ZrCo6Ge3Si3 (P-6m2), at 6 GPa / r²SCAN / lattice constant a 4.890 Å / lattice constant c 7.554 Å / density 7.930 g/cm³ / mean distance to the nearest neighbour 2.360 Å / shortest distance from Zr to its first shell of neighbours 2.596 Å / longest distance from Zr to its first shell of neighbours 3.113 Å
NbO8TaTi2 (Pm, no. 6), under biaxial strain of +1.6% in the (100) plane / PBEsol / lattice constant a 4.627 Å / lattice constant b 3.009 Å / lattice constant c 9.629 Å / density 6.162 g/cm³ / mean distance to the nearest neighbour 1.970 Å / shortest distance from O to its first shell of neighbours 1.933 Å
HfO4Sn (Cmmm, no. 65), ε_[001] = +1.2%, uniaxial / PBEsol / lattice constant a 6.742 Å / lattice constant b 6.803 Å / lattice constant c 3.233 Å / density 8.091 g/cm³ / mean distance to the nearest neighbour 2.072 Å / shortest distance from Sn to its first shell of neighbours 2.068 Å
Ba2O6PbZr (Fm-3m, no. 225), at a pressure of 5 GPa / PBE / lattice constant a 8.442 Å / density 7.387 g/cm³ / mean distance to the nearest neighbour 2.263 Å / mean distance from the Pb site to its 6 nearest neighbours 2.147 Å
ThCr2Si2-type Co2PrSi2 (I4/mmm, no. 139), under biaxial strain of +1.6% in the (001) plane / PBE / lattice constant a 4.012 Å / mean distance to the nearest neighbour 2.469 Å / shortest distance from Si to its first shell of neighbours 2.306 Å / longest distance from Si to its first shell of neighbours 2.306 Å
ordered Ge1.5Si1.5N4 (P3, no. 143), under biaxial strain of +1% in the (11-20) plane / PBEsol / lattice constant a 8.064 Å / lattice constant c 5.881 Å / density 4.190 g/cm³ / mean distance to the nearest neighbour 1.774 Å / shortest distance from Si to its first shell of neighbours 1.735 Å / longest distance from Si to its first shell of neighbours 1.772 Å
ordered Sn0.5625Si0.4375 (Cmm2, no. 35), under biaxial strain of -0.8% in the (001) plane / PBEsol / lattice constant a 8.471 Å / lattice constant b 8.474 Å / lattice constant c 12.22 Å / density 4.790 g/cm³ / mean distance to the nearest neighbour 2.553 Å / shortest distance from Sn to its first shell of neighbours 2.573 Å
BInN2 (R3m, no. 160) / PBE / lattice constant a 3.091 Å / lattice constant c 15.61 Å / density 5.923 g/cm³ / mean distance to the nearest neighbour 1.713 Å
ordered InP0.75As0.25 (Amm2, no. 38), ε_[001] = -1%, uniaxial / PBEsol / lattice constant a 4.211 Å / lattice constant b 8.420 Å / lattice constant c 11.73 Å / density 5.006 g/cm³ / mean distance to the nearest neighbour 2.554 Å / shortest distance from As to its first shell of neighbours 2.600 Å
NiCuAl2 (P4/mmm), +3% biaxial strain in the (001) plane / PBE / lattice constant a 3.016 Å / lattice constant c 5.690 Å / density 5.655 g/cm³ / mean distance to the nearest neighbour 2.547 Å / shortest distance from Al to its first shell of neighbours 2.531 Å / longest distance from Al to its first shell of neighbours 3.016 Å
Zr2Ti2VN5 (R-3m), +1.6% biaxial strain in the (0001) plane / PBEsol / lattice constant a 3.111 Å / lattice constant c 36.90 Å / density 6.429 g/cm³ / mean distance to the nearest neighbour 2.163 Å / shortest distance from V to its first shell of neighbours 2.114 Å / longest distance from V to its first shell of neighbours 2.114 Å
Mn2O14Pr3Sb3 (R-3m, no. 166) / PBE+U / lattice constant a 7.611 Å / lattice constant c 17.84 Å
CN2NbW2 (P3m1, no. 156), at a pressure of 4 GPa / r²SCAN / lattice constant a 3.076 Å / lattice constant c 18.10 Å / density 11.21 g/cm³ / mean distance to the nearest neighbour 1.958 Å / shortest distance from C to its first shell of neighbours 1.951 Å / longest distance from C to its first shell of neighbours 2.044 Å
LiNaNbO6Sb (R3, no. 146) / PBE / lattice constant a 5.372 Å / lattice constant c 13.79 Å / density 4.922 g/cm³ / mean distance to the nearest neighbour 2.014 Å
ordered Mg0.625Zn0.375O (R3m, no. 160) / PBE / lattice constant a 3.012 Å / lattice constant c 60.31 Å / density 4.684 g/cm³ / mean distance to the nearest neighbour 2.138 Å / shortest distance from O to its first shell of neighbours 2.107 Å / longest distance from O to its first shell of neighbours 2.201 Å
Mg5ZnO6 (C2/m), -2.4% uniaxial strain along [100] / PBEsol / lattice constant a 12.69 Å / lattice constant b 3.007 Å / lattice constant c 6.000 Å / density 4.212 g/cm³ / mean distance to the nearest neighbour 2.057 Å / shortest distance from Zn to its first shell of neighbours 2.077 Å
ordered Mg0.5Zn0.5O (C2/m, no. 12), ε_[100] = -3.6%, uniaxial / PBEsol / lattice constant a 9.594 Å / lattice constant b 3.021 Å / lattice constant c 8.513 Å / density 5.392 g/cm³ / mean distance to the nearest neighbour 2.095 Å / shortest distance from O to its first shell of neighbours 2.088 Å
Hf9W3CrAs (P63/mmc) / PBE / lattice constant a 8.653 Å / lattice constant c 8.623 Å
ordered Cd0.8Hg0.2Te (I-4, no. 82), under biaxial strain of -1% in the (001) plane / PBEsol / lattice constant a 10.16 Å / lattice constant c 6.580 Å / density 6.294 g/cm³ / mean distance to the nearest neighbour 2.804 Å / shortest distance from Cd to its first shell of neighbours 2.803 Å / longest distance from Cd to its first shell of neighbours 2.804 Å
CaCd2P2 (P-3m1, no. 164), ε_[11-20] = -0.8%, uniaxial / PBEsol / lattice constant a 4.251 Å / lattice constant c 6.944 Å / density 5.021 g/cm³ / mean distance to the nearest neighbour 2.664 Å / shortest distance from Cd to its first shell of neighbours 2.593 Å / longest distance from Cd to its first shell of neighbours 3.108 Å [experiment: unstrained CaCd2P2 (CaAl2Si2 type, P-3m1): a = 4.277, c = 7.031 Å (X-ray diffraction), density = 4.87 g/cm³ (X-ray density, X-ray diffraction)]
ordered Zr0.5Ti0.5Ir2 (F-43m, no. 216), at a pressure of 5 GPa / PBEsol / lattice constant a 7.236 Å / density 15.92 g/cm³ / mean distance to the nearest neighbour 2.702 Å / shortest distance from Ir to its first shell of neighbours 2.553 Å / longest distance from Ir to its first shell of neighbours 2.564 Å / change in volume -1.742 %
orthorhombic BaI2 (Pnma, no. 62), under biaxial strain of +3% in the (001) plane / PBE / lattice constant a 9.260 Å / lattice constant b 5.606 Å / lattice constant c 10.62 Å / density 4.711 g/cm³ / mean distance to the nearest neighbour 3.528 Å / shortest distance from I to its first shell of neighbours 3.527 Å [experiment: BaI2 (Pnma): a = 8.922, b = 5.304, c = 10.695 Å (quoted from Brackett et al., on the paper's own axes); unstrained BaI2 (orthorhombic, Pnma): density = 5.15 g/cm³ (298 K)]
AsBiCoY2 (P6_3/mmc, no. 194) / PBE / lattice constant a 4.447 Å / lattice constant c 13.53 Å
CaMn4O8 (R-3m, no. 166), under biaxial strain of -1% in the (0001) plane / PBEsol / lattice constant a 5.554 Å / lattice constant c 16.77 Å / density 4.311 g/cm³ / mean distance to the nearest neighbour 1.939 Å / shortest distance from O to its first shell of neighbours 1.890 Å / longest distance from O to its first shell of neighbours 1.926 Å
cubic perovskite O3SrTi / LDA / lattice constant a 3.862 Å / density 5.291 g/cm³ / mean distance to the nearest neighbour 2.091 Å [experiment: a = 3.905 Å (cubic perovskite, single crystal, XRD), density = 5.122 g/cm³ (293 K)]
Ag2Sc (I4/mmm, no. 139), ε_[110] = +0.5%, uniaxial / PBE / lattice constant a 3.575 Å / lattice constant c 8.959 Å / density 7.561 g/cm³ / mean distance to the nearest neighbour 2.928 Å / shortest distance from Ag to its first shell of neighbours 2.928 Å / longest distance from Ag to its first shell of neighbours 2.991 Å [experiment: unstrained Ag2Sc (MoSi2 type, I4/mmm): a = 3.519, c = 8.992 Å]
ordered PbS0.5Se0.5 (Amm2, no. 38) / rev-vdW-DF2 / lattice constant a 4.390 Å / lattice constant b 4.215 Å / lattice constant c 11.84 Å / density 7.969 g/cm³ / mean distance to the nearest neighbour 2.779 Å
ordered TaS0.5Se1.5 (R3m, no. 160), under biaxial strain of +3% in the (0001) plane / PBE+D3(BJ) / lattice constant a 6.996 Å / lattice constant c 18.34 Å / density 8.087 g/cm³ / mean distance to the nearest neighbour 2.548 Å / shortest distance from S to its first shell of neighbours 2.467 Å / longest distance from S to its first shell of neighbours 2.472 Å
C3Ge3Pb2Si4 (P3m1, no. 156), at a pressure of 1 GPa / rev-vdW-DF2 / lattice constant a 3.403 Å / lattice constant c 21.25 Å / density 6.083 g/cm³ / mean distance to the nearest neighbour 2.147 Å / shortest distance from Ge to its first shell of neighbours 2.292 Å / longest distance from Ge to its first shell of neighbours 2.788 Å
Nb6PtPd (P4/mmm), -1% biaxial strain in the (110) plane / PBE / lattice constant a 4.496 Å / lattice constant c 6.784 Å / density 10.40 g/cm³ / mean distance to the nearest neighbour 2.816 Å / shortest distance from Nb to its first shell of neighbours 2.816 Å / longest distance from Nb to its first shell of neighbours 3.394 Å
As2Br2ScV (Pm, no. 6) / PBE+D3(BJ) / lattice constant a 6.098 Å / lattice constant b 3.552 Å / lattice constant c 6.313 Å / density 4.925 g/cm³ / mean distance to the nearest neighbour 2.506 Å / β of the conventional cell 90.59 °
NbO8ScSi2 (I-4m2, no. 119) / PBE / lattice constant a 6.542 Å / lattice constant c 5.949 Å / density 4.200 g/cm³ / mean distance to the nearest neighbour 1.711 Å